With r2SCAN meta-GGA, we obtain for TlKCl<sub>4</sub> in I4<sub>1</sub>/a (under biaxial strain of +4.5% in the (100) plane) an average volume per atom of 32 Å³ per atom. Measurements on unstrained TlKCl4 (I41/a) find a volume of 30.33 Å³/atom (diffraction). Calculations on Co<sub>2</sub>Zr<sub>2</sub>Sc<sub>3</sub> in C2/m with MACE-MPA-0 (machine-learned potential) yield an average volume per atom of 20 Å³ per atom. Calculations on TlY<sub>2</sub>CsTe<sub>4</sub> in P-6m2 (under biaxial strain of +1.2% in the (0001) plane) with r2SCAN meta-GGA yield an average volume per atom of 38 Å³ per atom. With r2SCAN meta-GGA, we obtain for SnO<sub>2</sub> in P2<sub>1</sub>/c an average volume per atom of 14 Å³ per atom. In experiments on SnO2 (P42/mnm), the volume is 11.91 Å³/atom (diffraction). Calculations on HfTiMo2O10 in P-1 (+2.4% uniaxial strain along [001]) with r2SCAN meta-GGA yield an average volume per atom of 15 Å³ per atom. With HSE06 hybrid DFT, we obtain for AgC<sub>2</sub>N<sub>3</sub> in Pnma (P = 4 GPa) an average volume per atom of 13 Å³ per atom. As measured, AgC2N3 (Pnma) at ambient pressure has a volume of 14.53 Å³/atom (diffraction). Calculations on Sn<sub>2</sub>CoCu<sub>4</sub>Ag in Pmm2 (under biaxial strain of +2% in the (010) plane) with r2SCAN meta-GGA yield an average volume per atom of 15 Å³ per atom. With DFT (PBEsol), we obtain for FeSi in Pm-3m (under biaxial strain of +1.5% in the (111) plane) an average volume per atom of 10 Å³ per atom. Calculations on Sc<sub>6</sub>As<sub>4</sub>TeS in C2/m (under uniaxial strain of -2% in the [001] direction) with r2SCAN meta-GGA yield an average volume per atom of 21 Å³ per atom. With optB88-vdW, we obtain for Cd<sub>3</sub>Ag<sub>2</sub>Au<sub>4</sub> in C2/m an average volume per atom of 19 Å³ per atom. Calculations on Si<sub>2</sub>GeSn in Pmm2 (under biaxial strain of +1.5% in the (001) plane) with DFT (PBEsol) yield an average volume per atom of 24 Å³ per atom. With MACE-MPA-0+D3(BJ) (machine-learned potential), we obtain for YbOCl in R-3m an average volume per atom of 21 Å³ per atom. With optB88-vdW, we obtain for CuCo in Pm-3m an average volume per atom of 11 Å³ per atom. With MACE-MPA-0 (machine-learned potential), we obtain for CaYCo2Al in Imm2 an average volume per atom of 19 Å³ per atom. With r2SCAN meta-GGA, we obtain for ZnMgRu<sub>2</sub>Cr in Pmmn an average volume per atom of 14 Å³ per atom. Calculations on ZrBaO<sub>3</sub> in I4/mcm with rigid-ion Morse (force field) (remark: doubtful) yield an average volume per atom of 15 Å³ per atom. In the lab, ZrBaO3 (Pm-3m) shows a volume of 14.73 Å³/atom (diffraction). With optPBE-vdW, we obtain for SnMnAgTlI<sub>6</sub> in R3 an average volume per atom of 39 Å³ per atom. With HSE06+D3, we obtain for PbCa<sub>2</sub>Cl<sub>6</sub> in P-31m an average volume per atom of 30 Å³ per atom. Calculations on Hg3ZnTe4 in Amm2 with r2SCAN meta-GGA yield an average volume per atom of 34 Å³ per atom. With PET-OMat-S (machine-learned potential), we obtain for IrCo<sub>5</sub>Ti<sub>6</sub> in Immm an average volume per atom of 14 Å³ per atom. Calculations on NdIrInGa4 in P4/mmm with DFT (PBEsol) yield an average volume per atom of 19 Å³ per atom. Calculations on L10 FeNi in P4/mmm (under uniaxial strain of +1.5% in the [100] direction) with EAM (force field) (remark: not the ground state) yield an average volume per atom of 10 Å³ per atom. Experiment gives unstrained FeNi (P4/mmm) a volume of 11.49 Å³/atom (diffraction). Calculations on Mo<sub>3</sub>Ni<sub>2</sub>O<sub>8</sub> in P6<sub>3</sub>mc (under biaxial strain of +1% in the (0001) plane) with r2SCAN meta-GGA (remark: doubtful: this method may have relaxed the cell to another structure than the given one) yield an average volume per atom of 11 Å³ per atom. Calculations on Hf<sub>2</sub>Cu<sub>2</sub>In<sub>2</sub>Se<sub>5</sub>S in Pm (under uniaxial strain of +3% in the [100] direction) with MACE-MPA-0 (machine-learned potential) yield an average volume per atom of 25 Å³ per atom. Calculations on C<sub>2</sub>CuN<sub>2</sub>Se<sub>2</sub> in C2/m with r2SCAN+D3(BJ)-ATM yield an average volume per atom of 18 Å³ per atom. With MACE-MPA-0 (machine-learned potential), we obtain for IrMn<sub>4</sub>Ta<sub>5</sub> in P4/mmm an average volume per atom of 15 Å³ per atom. Calculations on Au12Zn3Cu in Im-3m (-2.4% biaxial strain in the (001) plane) with r2SCAN meta-GGA yield an average volume per atom of 16 Å³ per atom. Calculations on In<sub>3</sub>Cu in P3m1 with DFT (PBEsol) yield an average volume per atom of 22 Å³ per atom. Calculations on Al<sub>4</sub>Cu<sub>3</sub>La<sub>2</sub>Mg in P-4m2 (under biaxial strain of -1.2% in the (100) plane) with r2SCAN meta-GGA yield an average volume per atom of 20 Å³ per atom. With DFT (PBEsol), we obtain for CuGeP<sub>2</sub> in Cm an average volume per atom of 19 Å³ per atom. With r2SCAN+SOC, we obtain for Sn<sub>3</sub>CuAg<sub>8</sub> in P3m1 an average volume per atom of 19 Å³ per atom. Calculations on Sn<sub>2</sub>SeO<sub>5</sub> in P-42<sub>1</sub>c with r2SCAN meta-GGA yield an average volume per atom of 18 Å³ per atom.